Relaxed structures from a DFT study of interstitial Pd in SrBi2Ta2O9 (Cmc21)

They can include metastable forms and reference structures, such as a clean host or a free molecule. Learned potentials proposed many of the starting structures, and made any amorphous part.

A periodic cell (Bi36O162PdSr18Ta36, charge +3, atomic moments summing to 0.9 μB), relaxed in r2SCAN with forces of up to 0.11 eV/Å left:
253
Lattice="12.5713 8.3291 0 12.5713 -8.3291 0 0 0 -16.6749" pbc="T T T"
Bi 7.546 -1.221 -16.301
Bi 5.003 1.565 -16.295
Bi 7.565 4.295 -16.301
Bi 17.571 4.339 -16.299
Bi 17.591 -1.325 -16.198
Bi 20.116 1.519 -16.237
O 10.422 -2.711 -15.516
O 14.666 -2.701 -15.515
O 2.134 0.088 -15.505
O 22.993 0.064 -15.518
O 10.447 2.849 -15.514
O 14.706 2.829 -15.491
O 10.813 -5.507 -15.408
O 14.252 -5.502 -15.394
O 10.849 0.044 -15.404
O 14.278 0.037 -15.389
O 10.876 5.599 -15.395
O 14.274 5.604 -15.404
O 6.294 -2.685 -15.135
O 18.873 -2.723 -15.084
O 6.266 0.09 -15.124
O 18.849 0.069 -15.072
O 6.288 2.851 -15.099
O 18.831 2.863 -15.107
O 12.55 -7.187 -14.102
O 12.555 -1.632 -14.079
O 16.521 -1.051 -14.084
O 8.6 -1.011 -14.12
O 21.17 1.739 -14.089
O 3.935 1.787 -14.089
O 12.58 3.916 -14.085
O 8.622 4.543 -14.09
O 16.523 4.553 -14.129
Ta 14.659 -6.92 -14.006
Sr 12.537 -4.158 -14.003
Ta 10.452 -1.379 -14.011
Ta 14.653 -1.384 -14.001
Sr 12.56 1.39 -13.978
Ta 23.035 1.392 -14.008
Ta 10.469 4.178 -14.005
Ta 14.672 4.177 -14.003
Sr 12.569 6.945 -13.981
Bi 7.536 -4.333 -13.551
Bi 5.033 -1.551 -13.551
Bi 7.536 1.227 -13.553
Bi 17.606 -4.333 -13.527
Bi 20.14 -1.572 -13.486
Bi 17.592 1.208 -13.506
O 10.439 -2.853 -12.732
O 14.669 -2.868 -12.737
O 2.097 -0.069 -12.731
O 23.03 -0.084 -12.73
O 10.465 2.698 -12.733
O 14.695 2.713 -12.711
O 10.857 -5.607 -12.622
O 14.23 -5.609 -12.619
O 10.85 -0.054 -12.622
O 14.27 -0.054 -12.616
O 10.877 5.496 -12.616
O 14.278 5.506 -12.62
O 6.299 -2.873 -12.375
O 18.844 -2.865 -12.311
O 6.28 -0.09 -12.35
O 18.886 -0.078 -12.303
O 6.306 2.693 -12.331
O 18.843 2.688 -12.34
O 8.609 -4.554 -11.317
O 16.506 -4.588 -11.339
Ta 14.648 -4.201 -11.254
O 12.562 -3.924 -11.294
O 3.959 -1.766 -11.329
O 21.192 -1.78 -11.328
O 8.614 1.013 -11.323
O 16.524 0.998 -11.315
O 12.57 1.632 -11.291
O 12.57 7.171 -11.282
Sr 12.554 -6.962 -11.204
Ta 10.461 -4.179 -11.229
Sr 12.555 -1.397 -11.217
Ta 10.466 1.381 -11.233
Ta 14.673 1.374 -11.224
Sr 12.583 4.157 -11.202
Ta 10.477 6.923 -11.225
Ta 14.677 6.931 -11.23
Bi 7.6 -1.186 -10.824
Bi 5.014 1.614 -10.788
Bi 20.125 1.56 -10.815
Bi 17.607 4.37 -10.788
Bi 17.597 -1.216 -10.746
Bi 7.552 4.354 -10.734
O 14.696 -2.712 -9.975
O 10.456 -2.702 -9.947
O 10.88 0.049 -9.853
O 2.117 0.07 -9.949
O 23.014 0.069 -9.95
O 10.448 2.845 -9.938
O 14.685 2.829 -9.92
O 10.862 -5.504 -9.843
O 14.262 -5.503 -9.842
O 14.268 0.044 -9.84
O 10.868 5.597 -9.838
O 14.298 5.593 -9.84
O 6.314 -2.64 -9.646
O 6.31 0.101 -9.581
O 18.846 2.849 -9.582
O 18.844 -2.678 -9.538
O 18.876 0.111 -9.546
O 6.293 2.864 -9.545
O 8.632 -0.963 -8.576
O 16.525 -1.013 -8.579
O 12.562 -7.182 -8.531
Ta 10.483 -6.932 -8.451
Ta 14.671 -6.916 -8.455
O 12.585 -1.613 -8.507
Ta 10.463 -1.361 -8.458
Ta 14.688 -1.424 -8.507
Sr 12.555 1.412 -8.491
O 3.954 1.767 -8.549
O 21.197 1.796 -8.536
O 12.57 3.937 -8.505
O 16.553 4.538 -8.518
O 8.619 4.568 -8.514
Sr 12.558 -4.152 -8.43
Ta 10.476 4.186 -8.449
Ta 14.708 4.188 -8.447
Sr 12.58 6.946 -8.438
Bi 5.125 -1.363 -8.201
Bi 7.657 -4.388 -8.07
Bi 17.662 1.285 -8.073
Bi 17.57 -4.318 -7.965
Bi 20.099 -1.553 -7.965
Bi 7.551 1.302 -8.017
O 10.464 -2.83 -7.17
O 14.688 -2.85 -7.18
O 2.094 -0.062 -7.174
O 23.047 -0.07 -7.163
O 10.483 2.715 -7.158
O 10.876 -5.594 -7.07
O 14.266 -5.6 -7.068
O 14.331 -0.059 -7.067
O 10.879 -0.02 -7.061
O 14.699 2.72 -7.135
O 10.87 5.519 -7.058
O 14.29 5.503 -7.056
O 6.438 -2.691 -6.969
O 18.862 2.763 -6.861
O 18.798 -2.815 -6.751
O 6.273 0.005 -6.83
O 18.842 -0.029 -6.751
O 6.317 2.757 -6.768
O 8.607 -4.547 -5.832
O 16.519 -4.549 -5.795
O 3.977 -1.707 -5.823
O 21.17 -1.738 -5.771
O 8.593 1.078 -5.752
Sr 12.562 -6.946 -5.651
Ta 10.449 -4.183 -5.679
Ta 14.663 -4.179 -5.671
O 12.575 -3.932 -5.732
Ta 2.078 -1.377 -5.687
Sr 12.537 -1.445 -5.677
Ta 23.008 -1.404 -5.675
Ta 14.554 1.302 -5.744
Ta 10.434 1.383 -5.675
O 12.604 1.66 -5.715
Sr 12.555 4.193 -5.687
O 12.601 7.154 -5.711
Bi 17.679 4.722 -5.605
O 16.54 1.148 -5.535
Bi 17.618 -1.223 -5.173
Bi 7.594 -1.119 -5.215
Bi 20.047 1.544 -5.226
Bi 5.006 1.577 -5.202
Bi 7.489 4.317 -5.229
O 10.446 -2.703 -4.402
O 14.716 -2.704 -4.391
O 2.122 0.068 -4.391
O 23.044 0.065 -4.396
O 10.475 2.845 -4.385
O 10.842 -5.503 -4.292
O 14.279 -5.505 -4.286
O 14.242 0.011 -4.3
O 10.876 0.05 -4.306
O 14.705 2.766 -4.318
O 10.848 5.597 -4.28
O 14.35 5.585 -4.279
Pd 16.706 2.646 -4.153
O 6.295 -2.62 -4.118
O 18.732 2.852 -4.088
O 18.816 -2.703 -3.994
O 6.257 0.112 -4.005
O 6.289 2.869 -3.996
O 18.879 0.062 -3.947
O 12.565 -7.164 -2.97
O 12.563 -1.644 -2.969
O 8.613 -0.988 -3.038
O 3.948 1.76 -3.008
O 21.165 1.762 -3.028
O 12.593 3.916 -3.023
O 16.519 4.289 -2.954
Ta 14.665 -6.926 -2.89
Sr 12.553 -4.178 -2.878
Ta 10.452 -1.378 -2.902
Ta 14.618 -1.389 -2.889
O 16.506 -0.984 -2.902
Sr 12.546 1.385 -2.869
Ta 23.011 1.4 -2.904
Ta 10.442 4.177 -2.894
O 8.603 4.512 -2.939
Sr 12.549 6.993 -2.89
Ta 14.558 4.219 -2.825
Bi 7.488 -4.425 -2.389
Bi 17.581 -4.355 -2.4
Bi 20.161 -1.659 -2.388
Bi 5.074 -1.55 -2.428
Bi 7.518 1.234 -2.426
Bi 17.593 0.955 -2.215
O 14.651 -2.859 -1.613
O 10.438 -2.842 -1.624
O 2.103 -0.076 -1.615
O 23.015 -0.082 -1.624
O 10.507 2.705 -1.612
O 14.589 2.719 -1.568
O 10.846 -5.608 -1.516
O 14.272 -5.606 -1.499
O 10.86 -0.049 -1.512
O 14.231 -0.048 -1.511
O 10.917 5.491 -1.52
O 14.26 5.525 -1.493
O 6.287 -2.908 -1.251
O 6.265 -0.124 -1.251
O 18.861 -2.941 -1.203
O 6.269 2.646 -1.209
O 18.81 2.579 -1.217
O 18.93 -0.225 -1.102
O 8.586 -4.55 -0.295
O 16.494 0.958 -0.265
O 16.51 -4.543 -0.193
O 12.537 -3.941 -0.181
O 3.945 -1.777 -0.228
O 21.22 -1.848 -0.239
O 8.6 1.019 -0.215
O 12.571 7.191 -0.171
Sr 12.547 -6.938 -0.102
Ta 10.445 -4.181 -0.127
Ta 14.657 -4.181 -0.111
Ta 2.107 -1.37 -0.088
Sr 12.546 -1.415 -0.088
Ta 10.443 1.367 -0.111
Ta 14.606 1.373 -0.103
O 12.57 1.605 -0.136
Ta 10.486 6.924 -0.117
Sr 12.549 4.144 -0.049

A periodic cell (Bi16O72PdSr8Ta16, charge +4), relaxed in r2SCAN with forces of up to 0.15 eV/Å left:
113
Lattice="0 0 -11.1166 0 11.1055 -5.5583 12.5713 -2.7764 0" pbc="T T T"
O 10.374 8.506 -15.567
O 1.715 8.39 -15.393
O 6.348 8.349 -15.091
O 3.966 7.335 -14.15
O 0.009 6.76 -14.066
Ta 10.439 4.192 -14.013
O 8.583 4.494 -13.964
Ta 2.116 6.977 -13.983
Sr 0.018 9.723 -13.992
Bi 7.46 6.653 -13.555
Bi 5.075 9.523 -13.552
O 10.509 2.661 -12.781
O 10.408 8.224 -12.792
O 2.131 5.517 -12.692
O 1.826 2.768 -12.595
O 10.822 5.452 -12.554
O 1.746 8.315 -12.592
O 5.961 2.709 -12.456
O 5.916 5.499 -12.521
O 6.328 8.23 -12.297
O 8.619 1.057 -11.343
Ta 10.455 1.337 -11.277
O 8.636 6.445 -11.299
Ta 10.561 7.026 -11.253
O 12.504 7.169 -11.261
Sr 0.059 1.402 -11.184
Ta 2.094 4.2 -11.189
O 0.078 4.425 -11.226
Sr 0.034 6.962 -11.224
O 3.993 9.459 -11.248
Ta 2.148 9.72 -11.203
O 4.032 3.936 -11.149
Pd 6.002 4.139 -11.082
Bi 4.97 7.198 -10.763
Bi 7.564 -1.281 -10.737
Bi 4.905 1.232 -10.708
Bi 8.632 4.389 -10.698
O 10.326 3.045 -10.131
O 10.399 8.484 -9.991
O 2.106 0.067 -9.93
O 2.129 5.662 -9.904
O 10.861 0.166 -9.79
O 1.786 2.825 -9.818
O 10.768 5.62 -9.834
O 1.703 8.389 -9.826
O 6.113 2.758 -9.679
O 6.086 5.546 -9.675
O 6.237 -0.018 -9.531
O 6.302 8.409 -9.535
O 12.535 3.912 -8.567
O 8.665 4.547 -8.598
O 12.538 -1.607 -8.546
O 8.622 -0.943 -8.538
O 3.972 1.596 -8.458
O 3.973 7.378 -8.461
Ta 10.486 -1.327 -8.44
Ta 2.11 1.391 -8.421
Sr 0.065 4.151 -8.391
Ta 2.156 6.99 -8.425
Sr 0.022 9.783 -8.409
Ta 10.632 4.195 -8.317
Bi 5.033 9.543 -7.976
Bi 7.638 1.155 -7.932
Bi 4.968 3.93 -7.946
Bi 7.523 6.776 -7.922
O 10.46 2.634 -7.259
O 10.455 8.225 -7.236
O 2.001 -0.065 -7.123
O 1.732 2.742 -7.051
O 2.098 5.518 -7.146
O 1.647 8.301 -7.053
O 10.882 -0.077 -7.018
O 10.902 5.484 -6.992
O 6.329 -0.127 -6.763
O 6.325 2.68 -6.804
O 6.25 5.42 -6.828
O 6.326 8.263 -6.749
O 8.61 6.593 -5.896
O 8.632 1.029 -5.839
O 12.562 1.642 -5.739
O 3.963 3.797 -5.728
Ta 2.108 4.173 -5.653
O 12.528 7.208 -5.694
O 3.956 9.372 -5.749
Ta 2.096 9.709 -5.661
Sr 0.043 1.422 -5.625
Ta 10.495 1.38 -5.639
Sr 0.038 6.949 -5.553
Ta 10.461 7.001 -5.635
Bi 5.034 1.416 -5.288
Bi 7.5 4.259 -5.309
Bi 7.548 -1.267 -5.193
Bi 4.994 7.134 -5.196
O 2.015 0.067 -4.363
O 10.447 2.915 -4.45
O 2.112 5.625 -4.355
O 1.691 2.853 -4.267
O 10.855 0.097 -4.243
O 10.777 5.668 -4.235
O 6.265 2.826 -4.103
O 6.228 5.555 -4.072
O 6.287 0.068 -4.001
O 3.942 1.71 -3.141
O 12.558 -1.569 -2.931
Ta 10.466 -1.359 -2.877
O 8.626 -0.89 -2.889
Ta 2.095 1.417 -2.887
Bi 4.849 3.944 -2.862
Sr 0.036 4.212 -2.857
Bi 7.512 1.181 -2.416
O 2.09 -0.045 -1.59
O 10.91 -0.055 -1.451
O 6.248 -0.06 -1.16

A periodic cell (Bi36O162PdSr18Ta36), relaxed in r2SCAN:
253
Lattice="12.5713 8.3291 0 12.5713 -8.3291 0 0 0 -16.6749" pbc="T T T"
Bi 17.622 -1.274 -16.251
Bi 7.536 -1.209 -16.318
Bi 5.03 1.564 -16.32
Bi 20.131 1.562 -16.274
Bi 7.562 4.317 -16.306
Bi 17.604 4.337 -16.322
O 10.455 -2.686 -15.526
O 14.682 -2.692 -15.524
O 2.115 0.084 -15.524
O 23.007 0.089 -15.519
O 10.467 2.863 -15.524
O 14.689 2.853 -15.511
O 10.868 -5.496 -15.397
O 14.265 -5.494 -15.402
O 10.889 0.061 -15.401
O 14.257 0.054 -15.399
O 10.886 5.615 -15.392
O 14.269 5.61 -15.4
O 6.297 -2.684 -15.124
O 18.865 -2.711 -15.093
O 6.263 0.088 -15.114
O 18.878 0.078 -15.074
O 6.297 2.86 -15.111
O 18.829 2.859 -15.1
O 12.567 -7.186 -14.09
O 12.569 -1.632 -14.081
O 8.623 -0.99 -14.117
O 16.52 -1.024 -14.104
O 3.946 1.779 -14.108
O 21.192 1.779 -14.096
O 12.577 3.925 -14.079
O 8.629 4.547 -14.109
O 16.521 4.556 -14.109
Ta 10.475 -6.924 -14.01
Ta 14.671 -6.924 -14.019
Sr 12.567 -4.15 -13.997
Ta 10.469 -1.369 -14.018
Ta 14.663 -1.373 -14.013
Sr 12.573 1.407 -13.984
Ta 10.478 4.185 -14.013
Ta 14.676 4.185 -14.01
Sr 12.578 6.955 -13.99
Bi 7.538 -4.336 -13.543
Bi 17.6 -4.344 -13.53
Bi 5.029 -1.56 -13.544
Bi 20.125 -1.561 -13.513
Bi 7.534 1.214 -13.539
Bi 17.6 1.21 -13.536
O 10.451 -2.85 -12.749
O 14.678 -2.857 -12.745
O 2.112 -0.072 -12.743
O 23.026 -0.078 -12.74
O 10.458 2.702 -12.746
O 14.691 2.705 -12.735
O 10.882 -5.604 -12.625
O 14.257 -5.604 -12.625
O 10.87 -0.047 -12.627
O 14.269 -0.048 -12.626
O 10.878 5.502 -12.619
O 14.271 5.506 -12.62
O 6.298 -2.869 -12.352
O 18.84 -2.864 -12.326
O 6.267 -0.087 -12.338
O 18.871 -0.09 -12.327
O 6.299 2.689 -12.334
O 18.838 2.682 -12.349
O 8.619 -4.563 -11.362
O 16.513 -4.557 -11.337
O 12.563 -3.917 -11.304
O 3.951 -1.757 -11.338
O 21.196 -1.778 -11.329
O 8.614 1.018 -11.337
O 16.517 0.994 -11.321
O 12.568 1.64 -11.307
O 12.571 7.189 -11.304
Sr 12.568 -6.948 -11.211
Ta 10.463 -4.176 -11.242
Ta 14.663 -4.178 -11.241
Ta 2.104 -1.393 -11.236
Sr 12.559 -1.397 -11.223
Ta 10.464 1.382 -11.243
Ta 14.673 1.379 -11.233
Sr 12.578 4.16 -11.211
Ta 10.475 6.931 -11.234
Bi 7.558 -1.206 -10.772
Bi 17.603 -1.219 -10.758
Bi 5.023 1.577 -10.764
Bi 20.116 1.559 -10.783
Bi 17.606 4.345 -10.77
Bi 7.544 4.343 -10.749
O 10.409 -2.701 -9.976
O 14.677 -2.698 -9.972
O 2.117 0.085 -9.964
O 23.027 0.076 -9.961
O 10.462 2.853 -9.96
O 14.686 2.854 -9.955
O 10.862 0.054 -9.858
O 14.245 0.055 -9.855
O 10.863 -5.496 -9.848
O 14.265 -5.496 -9.846
O 10.878 5.608 -9.844
O 14.273 5.612 -9.844
O 6.301 -2.663 -9.592
O 6.277 0.097 -9.561
O 18.889 0.072 -9.568
O 6.301 2.862 -9.555
O 18.864 2.887 -9.604
O 18.838 -2.693 -9.544
O 12.539 -1.659 -8.576
O 8.613 -0.986 -8.584
O 16.489 -0.989 -8.575
O 3.95 1.777 -8.558
O 21.191 1.777 -8.566
O 8.622 4.545 -8.563
O 16.529 4.564 -8.557
O 12.566 -7.174 -8.534
Ta 10.469 -6.925 -8.457
Ta 14.67 -6.918 -8.456
Ta 10.461 -1.377 -8.467
Ta 14.645 -1.375 -8.473
Sr 12.532 1.41 -8.478
O 12.573 3.93 -8.519
Ta 10.474 4.187 -8.456
Ta 14.687 4.191 -8.458
Sr 12.562 -4.162 -8.436
Sr 12.574 6.959 -8.431
Bi 7.559 -4.364 -8.008
Bi 17.605 -4.324 -7.97
Bi 20.121 -1.554 -7.978
Bi 5.075 -1.49 -8.047
Bi 7.55 1.248 -7.995
Bi 17.594 1.198 -8.01
O 10.454 -2.848 -7.185
O 14.664 -2.841 -7.186
O 2.099 -0.067 -7.188
O 23.022 -0.072 -7.182
O 10.45 2.707 -7.184
O 14.693 2.708 -7.176
O 10.869 -5.604 -7.068
O 14.269 -5.598 -7.066
O 10.845 -0.053 -7.071
O 14.136 -0.066 -7.107
O 10.869 5.508 -7.066
O 14.279 5.505 -7.061
O 6.376 -2.78 -6.851
O 18.849 -2.855 -6.763
O 18.876 -0.095 -6.796
O 6.278 -0.044 -6.794
O 6.312 2.71 -6.781
O 18.828 2.707 -6.808
O 16.416 0.725 -6.037
O 8.618 -4.544 -5.806
O 16.518 -4.525 -5.787
O 21.191 -1.772 -5.777
O 3.957 -1.71 -5.789
O 8.608 1.049 -5.767
O 12.548 1.633 -5.79
O 12.569 7.191 -5.752
Sr 12.568 -6.941 -5.651
Ta 10.459 -4.175 -5.677
Ta 14.668 -4.168 -5.678
O 12.563 -3.928 -5.747
Ta 2.092 -1.385 -5.679
Sr 12.533 -1.424 -5.659
Ta 23.034 -1.393 -5.674
Ta 14.572 1.339 -5.732
Ta 10.462 1.383 -5.682
Sr 12.57 4.175 -5.653
Bi 17.678 4.539 -5.299
Bi 17.651 -1.243 -5.209
Bi 7.593 -1.138 -5.19
Bi 5.038 1.573 -5.203
Bi 20.102 1.587 -5.178
Bi 7.562 4.324 -5.188
Pd 16.653 2.18 -4.45
O 10.442 -2.691 -4.407
O 14.676 -2.694 -4.403
O 2.102 0.09 -4.408
O 23.023 0.081 -4.4
O 10.486 2.856 -4.402
O 14.503 2.867 -4.382
O 10.86 -5.495 -4.286
O 14.27 -5.491 -4.286
O 14.235 0.039 -4.298
O 10.879 0.063 -4.295
O 10.87 5.611 -4.286
O 14.262 5.622 -4.289
O 18.87 -2.722 -3.968
O 6.346 -2.586 -3.983
O 18.907 0.06 -3.99
O 6.301 0.155 -4.014
O 6.3 2.882 -3.999
O 18.884 2.97 -4.037
O 12.562 -7.175 -2.966
O 12.553 -1.635 -2.962
O 8.635 -0.954 -3.01
O 3.949 1.771 -3.006
O 21.187 1.784 -2.998
O 8.629 4.539 -2.995
Ta 10.462 -6.923 -2.893
Ta 14.674 -6.92 -2.898
Sr 12.565 -4.157 -2.872
Ta 10.478 -1.37 -2.892
Ta 14.668 -1.373 -2.9
O 16.52 -1.035 -2.93
Sr 12.574 1.421 -2.874
O 12.551 3.96 -2.911
Ta 10.491 4.18 -2.887
Ta 14.68 4.202 -2.889
O 16.497 4.693 -2.946
Sr 12.564 6.958 -2.87
Bi 7.536 -4.34 -2.401
Bi 17.612 -4.323 -2.42
Bi 20.153 -1.609 -2.41
Bi 5.015 -1.546 -2.415
Bi 7.549 1.236 -2.41
Bi 17.605 1.084 -2.238
O 10.432 -2.848 -1.623
O 14.652 -2.849 -1.623
O 2.109 -0.074 -1.628
O 23.008 -0.072 -1.618
O 10.453 2.696 -1.623
O 14.717 2.72 -1.608
O 10.863 -5.599 -1.504
O 14.269 -5.602 -1.506
O 10.878 -0.045 -1.502
O 14.264 -0.035 -1.517
O 10.85 5.514 -1.499
O 14.238 5.51 -1.499
O 6.284 -2.862 -1.22
O 18.867 -2.9 -1.207
O 6.287 -0.074 -1.207
O 6.292 2.684 -1.217
O 18.852 2.681 -1.184
O 18.95 -0.171 -1.114
O 8.618 -4.554 -0.179
O 16.517 -4.535 -0.21
O 12.561 -3.922 -0.183
O 3.941 -1.769 -0.222
O 21.198 -1.807 -0.182
O 8.623 1.016 -0.192
O 16.511 0.969 -0.174
O 12.584 1.647 -0.193
O 12.562 7.197 -0.18
Sr 12.568 -6.942 -0.098
Ta 10.463 -4.173 -0.115
Ta 14.67 -4.172 -0.12
Sr 12.575 -1.402 -0.101
Ta 10.466 1.378 -0.113
Ta 14.648 1.384 -0.112
Sr 12.568 4.17 -0.096
Ta 10.466 6.934 -0.108
Ta 14.666 6.932 -0.12

A periodic cell (Bi16O72PdSr8Ta16, charge +2), relaxed in r2SCAN:
113
Lattice="0 0 -11.1166 0 11.1055 -5.5583 12.5713 -2.7764 0" pbc="T T T"
O 10.474 8.409 -15.498
O 1.737 8.405 -15.397
O 6.284 8.361 -15.069
O 8.576 4.527 -14.124
O 0.01 6.705 -14.063
Ta 1.968 7.031 -14.076
Ta 10.405 4.19 -13.999
Sr 12.534 6.994 -13.986
O 3.952 7.246 -13.902
Bi 7.469 6.796 -13.548
Bi 5.03 9.515 -13.495
O 10.451 2.71 -12.726
O 2.071 5.562 -12.675
O 10.453 8.272 -12.727
O 1.763 2.742 -12.61
O 10.849 5.509 -12.627
Pd 4.076 5.698 -12.553
O 1.675 8.32 -12.623
O 6.324 2.606 -12.42
O 6.135 5.512 -12.412
O 6.33 8.309 -12.274
O 3.937 4.038 -11.35
O 8.613 0.985 -11.299
O 0.017 4.414 -11.325
O 8.592 6.58 -11.322
O 12.554 7.187 -11.297
O 3.951 9.421 -11.29
Sr 12.556 -1.406 -11.207
Ta 10.439 1.375 -11.224
Ta 2 4.13 -11.158
Sr 12.548 4.175 -11.196
Ta 10.445 6.934 -11.232
Ta 2.069 9.709 -11.215
Bi 5.109 1.509 -10.776
Bi 7.486 4.41 -10.759
Bi 7.565 -1.272 -10.703
Bi 5.013 7.309 -10.523
O 2.1 0.091 -9.95
O 10.483 2.846 -9.95
O 2.055 5.622 -9.895
O 10.46 8.401 -9.938
O 10.892 0.062 -9.846
O 1.717 2.82 -9.822
O 10.861 5.607 -9.849
O 1.709 8.374 -9.837
O 6.281 0.079 -9.567
O 6.306 2.881 -9.611
O 6.249 5.68 -9.522
O 6.427 8.474 -9.412
O 8.624 -0.995 -8.556
O 8.593 4.533 -8.625
O 0.007 1.174 -8.498
O 3.969 1.758 -8.534
O 12.553 3.956 -8.484
Ta 10.45 4.187 -8.462
O 3.936 7.356 -8.464
Ta 10.486 -1.361 -8.442
Ta 2.128 1.384 -8.416
Sr 12.558 1.409 -8.385
Ta 2.068 6.967 -8.417
Sr 12.549 6.962 -8.434
Bi 7.617 1.222 -8.021
Bi 5.036 3.983 -8.009
Bi 7.568 6.802 -7.979
Bi 5.047 9.608 -7.893
O 2.115 -0.07 -7.164
O 10.442 2.722 -7.167
O 10.471 8.261 -7.159
O 10.867 -0.034 -7.062
O 1.73 2.743 -7.051
O 2.095 5.506 -7.135
O 10.82 5.515 -7.067
O 1.676 8.302 -7.042
O 6.335 2.682 -6.866
O 6.312 -0.065 -6.8
O 6.271 5.487 -6.787
O 6.308 8.222 -6.725
O 8.627 0.997 -5.811
O 3.981 3.82 -5.755
O 3.956 9.389 -5.786
Sr 12.566 -1.382 -5.654
Ta 10.474 1.386 -5.665
O 12.564 1.63 -5.725
Ta 2.139 4.158 -5.667
Sr 12.53 4.158 -5.688
O 8.613 6.581 -5.731
Ta 10.472 6.934 -5.657
O 12.568 7.176 -5.723
Ta 2.111 9.761 -5.706
Bi 5.151 1.392 -5.399
Bi 7.628 4.366 -5.285
Bi 5.093 7.028 -5.271
Bi 7.624 -1.231 -5.201
O 2.046 0.083 -4.39
O 10.458 2.853 -4.377
O 2.121 5.626 -4.354
O 10.85 0.047 -4.281
O 1.717 2.843 -4.266
O 10.869 5.587 -4.278
O 6.484 2.702 -4.191
O 6.297 5.583 -4.075
O 6.313 0.054 -4.034
O 8.628 -1.02 -2.963
O 3.981 1.664 -3.028
Ta 10.484 -1.379 -2.882
O 0.006 1.184 -2.931
Ta 2.094 1.417 -2.915
Sr 12.55 1.39 -2.893
Bi 5.131 3.612 -2.787
Bi 7.639 1.132 -2.437
O 2.104 -0.061 -1.626
O 10.864 -0.032 -1.5
O 6.321 -0.105 -1.191

A periodic cell (Bi16O72PdSr8Ta16, charge +4), relaxed in HSE06:
113
Lattice="0 0 -11.1166 0 11.1055 -5.5583 12.5713 -2.7764 0" pbc="T T T"
O 10.447 8.352 -15.488
O 1.718 8.339 -15.43
O 6.258 8.489 -15.187
O 12.57 3.923 -14.098
O 8.632 4.527 -14.129
O 3.939 7.325 -14.127
Ta 10.493 4.166 -14.01
Sr 12.539 6.922 -14.027
Ta 2.103 6.952 -14.011
Bi 5.106 9.718 -13.676
Bi 7.602 6.715 -13.572
Bi 5.087 4.022 -13.528
O 10.499 2.726 -12.697
O 1.798 2.757 -12.656
O 10.863 5.53 -12.655
O 1.693 8.296 -12.654
O 10.503 8.288 -12.701
O 2.123 5.533 -12.645
O 6.332 8.289 -12.519
O 6.335 5.448 -12.417
O 6.241 2.676 -12.255
O 3.959 9.403 -11.431
Sr 12.535 -1.445 -11.26
O 8.626 1.014 -11.336
Ta 1.974 4.086 -11.299
Sr 12.542 4.191 -11.257
O 0.049 4.434 -11.26
O 8.619 6.549 -11.347
Ta 2.047 9.707 -11.277
O 0.036 9.923 -11.27
Ta 10.451 1.369 -11.229
Ta 10.445 6.927 -11.234
Bi 5.022 7.546 -11.077
O 3.962 3.895 -11.033
Bi 7.558 -1.226 -10.74
Bi 5.016 1.617 -10.679
Bi 7.489 4.379 -10.738
O 10.894 0.011 -9.889
O 2.216 0.054 -9.893
O 1.651 2.743 -9.905
O 10.484 2.8 -9.921
O 10.862 5.579 -9.882
O 1.823 8.32 -9.889
O 10.487 8.366 -9.916
O 2.174 5.458 -9.795
O 6.233 8.511 -9.662
O 6.313 0.128 -9.575
Pd 4.151 5.342 -9.62
O 6.151 5.628 -9.631
O 6.241 2.915 -9.445
O 8.649 -0.993 -8.565
O 8.629 4.539 -8.58
O 0.023 6.723 -8.623
Ta 10.483 -1.382 -8.465
O 0.022 1.113 -8.542
Sr 12.53 1.425 -8.47
Ta 10.445 4.193 -8.471
O 3.927 6.974 -8.467
Sr 12.545 6.981 -8.461
Ta 1.998 1.435 -8.438
O 3.92 1.963 -8.439
Ta 1.971 7.008 -8.383
Bi 7.674 1.128 -7.906
Bi 7.445 6.688 -7.937
Bi 5.046 9.536 -7.867
Bi 5.09 3.677 -7.762
O 10.532 2.739 -7.151
O 2.099 -0.02 -7.148
O 10.9 -0.029 -7.109
O 1.605 2.767 -7.1
O 10.912 5.52 -7.109
O 1.906 5.561 -7.075
O 1.702 8.344 -7.095
O 10.538 8.296 -7.147
O 6.228 5.268 -6.874
O 6.369 -0.152 -6.815
O 6.264 8.161 -6.804
O 6.356 2.542 -6.657
O 3.906 3.818 -6.039
O 8.622 6.55 -5.887
O 8.658 0.991 -5.804
O 3.929 9.309 -5.794
Sr 12.544 -1.412 -5.655
Ta 10.495 1.379 -5.68
Ta 2.008 4.172 -5.683
O 0.007 4.38 -5.653
Ta 10.46 6.914 -5.697
O 0.023 9.942 -5.686
Sr 12.545 4.172 -5.637
Ta 2.087 9.744 -5.624
Bi 7.626 -1.172 -5.127
Bi 7.555 4.302 -5.1
Bi 4.95 7.157 -5.12
Bi 5.027 1.446 -5.022
O 2.126 0.013 -4.369
O 10.459 2.803 -4.366
O 10.865 0.014 -4.323
O 1.786 2.785 -4.331
O 2.151 5.548 -4.324
O 10.832 5.569 -4.327
O 6.35 0.132 -3.985
O 6.237 2.923 -3.951
O 6.282 5.658 -4.02
O 8.652 -0.98 -2.97
O 0.04 1.194 -2.97
O 3.969 1.678 -2.997
Ta 10.489 -1.36 -2.892
Ta 2.11 1.342 -2.934
Sr 12.562 1.386 -2.933
Bi 7.553 1.203 -2.312
O 2.086 -0.038 -1.572
O 10.909 -0.008 -1.529
O 6.277 -0.14 -1.221
